We ran DFT (PBEsol) on monoclinic CuCo (space group Cm, monoclinic) and found that its cell parameter a is 10.89 Å, its lattice parameter b is 2.474 Å, its c-axis length is 4.971 Å, its theoretical density is 9.358 g/cm^3, its average distance from each atom to its closest neighbor is 2.418 Å and its interaxial angle β in the conventional cell is 103.2 degrees.

We ran DFT (PBEsol) on zinc-blende HgSe (space group F-43m) (at 2 GPa) and found that its cell parameter a is 6.059 Å, its theoretical density is 8.348 g/cm^3, its average distance from each atom to its closest neighbor is 2.624 Å, its shortest Hg–neighbor distance in the first coordination shell is 2.624 Å, its distance from mercury to the furthest atom in its first coordination sphere is 2.624 Å and its relative volume change is -3.471 %. Experimentally, HgSe (F-43m) at ambient pressure has a density of 8.25 g/cm³ (300 K). Experimentally, HgSe (cubic, F-43m) at ambient pressure has a = 6.084 Å.

When vanadium dioxide(R) (ε_biax = +2.4% in the (110) plane) is calculated with DFT (PBEsol), the cell parameter a is 4.573 Å, the c-axis length is 2.873 Å, the theoretical density is 4.587 g/cm^3, the average distance from each atom to its closest neighbor is 1.923 Å, the shortest O–neighbor distance in the first coordination shell is 1.914 Å and the distance from oxygen to the furthest atom in its first coordination sphere is 1.983 Å. In experiments on unstrained VO2 (C4 (rutile type), P42/mnm), the density is 4.65 g/cm³. In experiments on unstrained VO2 (rutile, P42/mnm), a = 4.54 Å (X-ray diffraction).

We ran DFT (PBE) on hexagonal VCu₂MgO₄ (space group P6̄m2, hexagonal) and found that its cell parameter a is 3.308 Å, its c-axis length is 9.872 Å, its theoretical density is 4.727 g/cm^3, its average distance from each atom to its closest neighbor is 1.936 Å, its shortest V–neighbor distance in the first coordination shell is 1.875 Å and its distance from vanadium to the furthest atom in its first coordination sphere is 1.910 Å.

When monoclinic WZrGe₄ (space group P2, monoclinic) (ε_biax = +0.5% in the (001) plane) is calculated with DFT (PBE), the cell parameter a is 6.905 Å, the lattice parameter b is 5.052 Å, the c-axis length is 8.701 Å, the theoretical density is 9.283 g/cm^3, the average distance from each atom to its closest neighbor is 2.681 Å and the shortest W–neighbor distance in the first coordination shell is 2.669 Å.

We ran PBE+U on trigonal V₂TiNa₆F₁₈ (space group P3̄m1, trigonal) and found that its cell parameter a is 9.701 Å and its c-axis length is 4.645 Å.

When orthorhombic Mn₃Sr₂P₄ (space group Ibam, orthorhombic) is calculated with DFT (PBE), the cell parameter a is 11.09 Å, the lattice parameter b is 11.31 Å and the c-axis length is 5.401 Å.

When monoclinic W₂GdCsO₈ (space group C2/c, monoclinic) is calculated with PBE+U, the cell parameter a is 11.14 Å, the lattice parameter b is 10.92 Å, the c-axis length is 7.562 Å and the interaxial angle β in the conventional cell is 130.2 degrees.

We ran PBE+U on orthorhombic GaCoCa₂O₅ (space group Ima2, orthorhombic) and found that its cell parameter a is 14.84 Å, its lattice parameter b is 5.659 Å and its c-axis length is 5.321 Å.

When Pd5Ni2Cu3B2 (space group F-43m) is calculated with DFT (PBE), the cell parameter a is 10.56 Å.

When trigonal MoWSe₄ (space group P3̄m1, trigonal) (ε_biax = +1.5% in the (0001) plane) is calculated with PBE+D3(BJ), the cell parameter a is 3.329 Å, the c-axis length is 25.37 Å, the theoretical density is 8.128 g/cm^3, the average distance from each atom to its closest neighbor is 2.542 Å, the shortest W–neighbor distance in the first coordination shell is 2.545 Å and the distance from tungsten to the furthest atom in its first coordination sphere is 2.545 Å.

We ran DFT (PBE) on SnSi3O8 (space group Immm) (-2% biaxial strain in the (001) plane) and found that its cell parameter a is 5.575 Å, its lattice parameter b is 5.994 Å, its c-axis length is 6.368 Å, its theoretical density is 5.166 g/cm^3, its average distance from each atom to its closest neighbor is 1.788 Å and its shortest O–neighbor distance in the first coordination shell is 1.734 Å.

We ran DFT (PBEsol) on RuRh2CoAl4 (space group P4mm) and found that its cell parameter a is 2.942 Å, its c-axis length is 11.73 Å, its theoretical density is 7.744 g/cm^3, its average distance from each atom to its closest neighbor is 2.527 Å, its shortest Co–neighbor distance in the first coordination shell is 2.475 Å and its distance from cobalt to the furthest atom in its first coordination sphere is 2.519 Å.

We ran PBE+D3(BJ) on trigonal Nb₂ZrSnS₈ (space group P3m1, trigonal) (ε_biax = +0.8% in the (0001) plane) and found that its cell parameter a is 3.522 Å, its c-axis length is 22.87 Å, its theoretical density is 4.408 g/cm^3, its average distance from each atom to its closest neighbor is 2.523 Å, its shortest Zr–neighbor distance in the first coordination shell is 2.535 Å and its distance from zirconium to the furthest atom in its first coordination sphere is 2.536 Å.

We ran DFT (r2SCAN) on monoclinic GeSi₃C₃Sn (space group Cm, monoclinic) and found that its cell parameter a is 12.72 Å, its lattice parameter b is 3.356 Å, its c-axis length is 5.922 Å, its theoretical density is 4.605 g/cm^3, its average distance from each atom to its closest neighbor is 1.976 Å and its interaxial angle β in the conventional cell is 117.3 degrees.

When monoclinic manganese pyrophosphate (space group P2₁/c, monoclinic) (ε_biax = +0.8% in the (001) plane) is calculated with DFT-LDA (remark: not the ground state), the cell parameter a is 4.540 Å, the lattice parameter b is 10.20 Å, the c-axis length is 5.247 Å, the theoretical density is 3.911 g/cm^3, the average distance from each atom to its closest neighbor is 1.633 Å and the shortest Mn–neighbor distance in the first coordination shell is 2.084 Å. When unstrained Mn2P2O7 (C2/m) is measured, the density is 3.707 g/cm³.

We ran DFT (r2SCAN) on La2Y2Si3 (space group P-6m2) and found that its cell parameter a is 4.772 Å, its c-axis length is 11.24 Å, its theoretical density is 4.043 g/cm^3, its average distance from each atom to its closest neighbor is 2.789 Å, its shortest Y–neighbor distance in the first coordination shell is 2.755 Å and its distance from yttrium to the furthest atom in its first coordination sphere is 3.020 Å.

When monoclinic W₄S₅Te₃ (space group Cm, monoclinic) (ε_biax = -2.4% in the (100) plane) is calculated with PBE+D3(BJ), the cell parameter a is 26.75 Å, the lattice parameter b is 3.201 Å, the c-axis length is 5.483 Å, the theoretical density is 9.163 g/cm^3, the average distance from each atom to its closest neighbor is 2.469 Å and the shortest W–neighbor distance in the first coordination shell is 2.378 Å.

When monoclinic PtNbSe₄ (space group P2/m, monoclinic) (under 1 GPa pressure) is calculated with PBE+D3(BJ), the cell parameter a is 5.565 Å, the lattice parameter b is 3.613 Å, the c-axis length is 6.234 Å, the theoretical density is 8.002 g/cm^3, the average distance from each atom to its closest neighbor is 2.550 Å and the avg. NN distance at the Nb site (6 neighbors) is 2.593 Å.

When rhombohedral InGa₂N₃ (space group R3, rhombohedral) (uniaxial strain ε = +1.6% along [0001]) is calculated with DFT (r2SCAN), the cell parameter a is 5.712 Å, the c-axis length is 16.41 Å, the theoretical density is 6.367 g/cm^3, the average distance from each atom to its closest neighbor is 1.985 Å, the shortest Ga–neighbor distance in the first coordination shell is 1.927 Å and the distance from gallium to the furthest atom in its first coordination sphere is 2.051 Å.

When monoclinic W₃Ti (space group P2/m, monoclinic) (uniaxial strain ε = +0.75% along [001]) is calculated with DFT-LDA, the cell parameter a is 2.721 Å, the lattice parameter b is 4.386 Å, the c-axis length is 5.191 Å, the theoretical density is 16.34 g/cm^3, the average distance from each atom to its closest neighbor is 2.687 Å and the shortest Ti–neighbor distance in the first coordination shell is 2.699 Å.

When hexagonal YBe₂N₂Cl (space group P6̄m2, hexagonal) (ε_biax = +1.6% in the (0001) plane) is calculated with DFT (PBE), the cell parameter a is 3.174 Å, the c-axis length is 8.418 Å, the theoretical density is 3.853 g/cm^3, the average distance from each atom to its closest neighbor is 2.034 Å, the shortest Y–neighbor distance in the first coordination shell is 2.389 Å and the distance from yttrium to the furthest atom in its first coordination sphere is 2.389 Å.

When rhombohedral AgNaClBr (space group R3m, rhombohedral) is calculated with DFT (PBEsol), the cell parameter a is 4.057 Å, the c-axis length is 19.12 Å, the theoretical density is 4.502 g/cm^3, the average distance from each atom to its closest neighbor is 2.790 Å, the shortest Na–neighbor distance in the first coordination shell is 2.789 Å and the distance from sodium to the furthest atom in its first coordination sphere is 2.963 Å.

When trigonal Sn₄Si₄C₅Ge₃ (space group P3m1, trigonal) (under 1.5 GPa pressure) is calculated with rev-vdW-DF2, the cell parameter a is 3.427 Å, the c-axis length is 26.71 Å, the theoretical density is 5.286 g/cm^3, the average distance from each atom to its closest neighbor is 2.096 Å, the shortest Ge–neighbor distance in the first coordination shell is 2.272 Å and the distance from germanium to the furthest atom in its first coordination sphere is 2.727 Å.

When orthorhombic GeSi₇ (space group Amm2, orthorhombic) (uniaxial strain ε = -0.5% along [001]) is calculated with DFT (PBEsol), the cell parameter a is 3.877 Å, the lattice parameter b is 7.746 Å, the c-axis length is 10.87 Å, the theoretical density is 2.740 g/cm^3, the average distance from each atom to its closest neighbor is 2.358 Å and the shortest Ge–neighbor distance in the first coordination shell is 2.386 Å.

We ran DFT (r2SCAN) on Ga2Al2N3Sb (space group Pm) (-2.25% biaxial strain in the (001) plane) and found that its cell parameter a is 4.425 Å, its lattice parameter b is 3.119 Å, its c-axis length is 8.361 Å, its theoretical density is 5.143 g/cm^3, its average distance from each atom to its closest neighbor is 1.985 Å and its shortest N–neighbor distance in the first coordination shell is 1.799 Å.

We ran DFT (PBEsol) on monoclinic InNa₅S₄ (space group P2₁/m, monoclinic) (ε_biax = +0.75% in the (010) plane) and found that its cell parameter a is 6.751 Å, its lattice parameter b is 8.699 Å, its c-axis length is 7.865 Å, its theoretical density is 2.575 g/cm^3, its average distance from each atom to its closest neighbor is 2.621 Å and its shortest In–neighbor distance in the first coordination shell is 2.471 Å.

When LaNiSi2 (space group Cmcm) is calculated with DFT (PBE), the cell parameter a is 4.228 Å, the lattice parameter b is 16.64 Å, the c-axis length is 4.116 Å, the theoretical density is 5.819 g/cm^3 and the average distance from each atom to its closest neighbor is 2.548 Å.

We ran DFT (PBEsol) on tetragonal VAlSe₄ (space group I4̄, tetragonal) and found that its cell parameter a is 5.452 Å, its c-axis length is 10.14 Å, its theoretical density is 4.340 g/cm^3, its average distance from each atom to its closest neighbor is 2.302 Å, its shortest Se–neighbor distance in the first coordination shell is 2.281 Å and its distance from selenium to the furthest atom in its first coordination sphere is 2.410 Å.

We ran DFT (PBE) on CsCl-type RuTi and found that its cell parameter a is 3.080 Å, its theoretical density is 8.467 g/cm^3, its average distance from each atom to its closest neighbor is 2.667 Å, its shortest Ru–neighbor distance in the first coordination shell is 2.667 Å and its distance from ruthenium to the furthest atom in its first coordination sphere is 2.667 Å. Experiment gives RuTi (Pm-3m) a = 3.06 Å.

We ran DFT (PBEsol) on rhombohedral NiCoSi₄ (space group R3̄m, rhombohedral) (ε_biax = +2% in the (0001) plane) and found that its cell parameter a is 3.845 Å, its c-axis length is 18.26 Å, its theoretical density is 4.900 g/cm^3, its average distance from each atom to its closest neighbor is 2.301 Å, its shortest Si–neighbor distance in the first coordination shell is 2.270 Å and its distance from silicon to the furthest atom in its first coordination sphere is 2.718 Å.

We ran DFT (PBE) on cubic perovskite strontium stannate and found that its cell parameter a is 4.112 Å, its theoretical density is 6.074 g/cm^3 and its average distance from each atom to its closest neighbor is 2.226 Å. As measured, SrSnO3 (perovskite, Pnma) has a density of 6.434 g/cm³ (from unit-cell volume).